Calculated properties

CsBiSe$_2$ (C2/c, no. 15) | PBE | formation energy: -0.76 eV/atom
YZrN$_2$ (P4/mmm, no. 123) | r2SCAN | theoretical band gap: 0.00 eV
rock-salt KCl (Fm-3m) | HSE06 | theoretical least direct gap: 6.60 eV; vs lab value: band gap = 8.7 eV
BaTaS$_3$ (P6$_3$/mmc, no. 194) | vdW-DF-cx | formation energy: -1.62 eV/atom
CsBiSnSe$_3$ (P3m1, no. 156) | r²SCAN+rVV10 | net magnetic moment: 0.00 μB/atom
LiCa$_2$Pd$_2$ (Immm, no. 71) | PBEsol, harmonic | lowest optical phonon at Γ (negative if imaginary) by PBEsol: 97 cm⁻¹ | highest phonon at Γ without the LO shift by PBEsol: 406 cm⁻¹ | lowest phonon among the waves that double the cell (negative if imaginary) by PBEsol: 58 cm⁻¹ | most imaginary phonon (negative, or 0 if there is none) by PBEsol: 0 cm⁻¹ | top of the phonon spectrum by PBEsol: 413 cm⁻¹ | mean phonon frequency by PBEsol: 167 cm⁻¹
Ti$_2$B$_2$N (R-3m, no. 166) | r2SCAN | formation energy: -1.42 eV/atom
1T-Nb$_2$CS$_2$ | r²SCAN+D3 | volume: 15.9 Å³/atom; vs lab value: volume = 15.82 Å³/atom (diffraction)
BiThO$_3$(IO$_3$) (Pca2$_1$, no. 29) | HSE06 | theoretical band gap: 3.54 eV
Cs$_2$Nb$_3$Sn$_5$Br (P-6m2, no. 187) | r²SCAN, from the Fermi surface | mean plasma frequency: 3.24 eV
NbSe$_2$Cl$_2$ (C2/m, no. 12) | r²SCAN+D4 | net magnetic moment: 0.00 μB/atom
ZrCu2Zn (Fm-3m) | r²SCAN+rVV10 | net magnetic moment: 0.00 μB/atom
ScMnRh2 (Fm-3m) | r2SCAN | volume: 15.2 Å³/atom
Al$_2$SeS$_2$ (Cc, no. 9) | r²SCAN+rVV10 | hole mass in the heaviest direction: 4.53 mₑ | holes' distance to the next band at their edge: 1.33 eV | electrons' least distance to the next band, among the states near their edge: 0.34 eV | holes' least distance to the next band, among the states near their edge: 1.04 eV
barium aluminum sulfide (Fddd, no. 70) | r2SCAN | density: 2.97 g/cm³ | energy above competing phases: -44 meV/atom | cohesive energy: 4.74 eV/atom
Tl2SnBr2F4 (C2/m) | r2SCAN | electronic permittivity by r2SCAN: 3.34
manganese gallium nitride (Pm-3m, no. 221) | r2SCAN | largest atomic moment: 3.16 μB | magnetisation: 0.64 T | size of the spin polarisation at Fermi level: 13 % | lead of parallel spins over the best other order: -108 meV per magnetic atom; vs lab value: ordered moment = 2.34 μB (cubic, for Mn, 4.2 K)
Zr2BTe (P63/mmc) | r2SCAN | volume: 19.4 Å³/atom
Li$_3$CoNi$_3$Al$_7$ (R3m, no. 160) | r2SCAN | volume: 12.2 Å³/atom
Mo$_3$Re$_3$BeSi$_2$ (P-62m, no. 189) | r2SCAN | volume: 13.5 Å³/atom
RbKPt$_3$Se$_4$ (Fmm2, no. 42), temperature: 300 | Boltzmann equation in PET-OMAD, on a structure that the potential relaxed and DFT didn't | mean lattice thermal conductivity at 300 K by the Boltzmann equation in a learned potential: 0.81 W/(m K) | lattice thermal conductivity in its best direction at 300 K by the Boltzmann equation in a learned potential: 1.14 W/(m K) | lattice thermal conductivity in its worst direction at 300 K by the Boltzmann equation in a learned potential: 0.25 W/(m K) | ratio of the best direction's lattice thermal conductivity to the worst's at 300 K by the Boltzmann equation in a learned potential: 4.62 | mean lattice thermal conductivity with one isotope of each element at 300 K by the Boltzmann equation in a learned potential: 0.82 W/(m K) | mean width of the phonons, as a share of their frequency, at 300 K by the Boltzmann equation in a learned potential: 6.6 %
HgPt$_4$S$_5$ (C2/c, no. 15) | r²SCAN+rVV10 | volume: 19.4 Å³/atom
ZnGa$_2$ZrN$_4$ (R3m, no. 160) | r²SCAN+rVV10 | volume: 11.8 Å³/atom
indium(II) selenide (Pnnm, no. 58) | r²SCAN+rVV10 | hole mass in the heaviest direction: 0.76 mₑ | holes' distance to the next band at their edge: 0.81 eV | electrons' least distance to the next band, among the states near their edge: 0.82 eV | holes' least distance to the next band, among the states near their edge: 0.52 eV | distance from the electrons' edge to the other spin's: 0.00 eV | distance from the holes' edge to the other spin's: 0.00 eV; vs lab value: InSe (γ, R3m): hole mass = 0.73 m_e (in the basal plane, photoluminescence)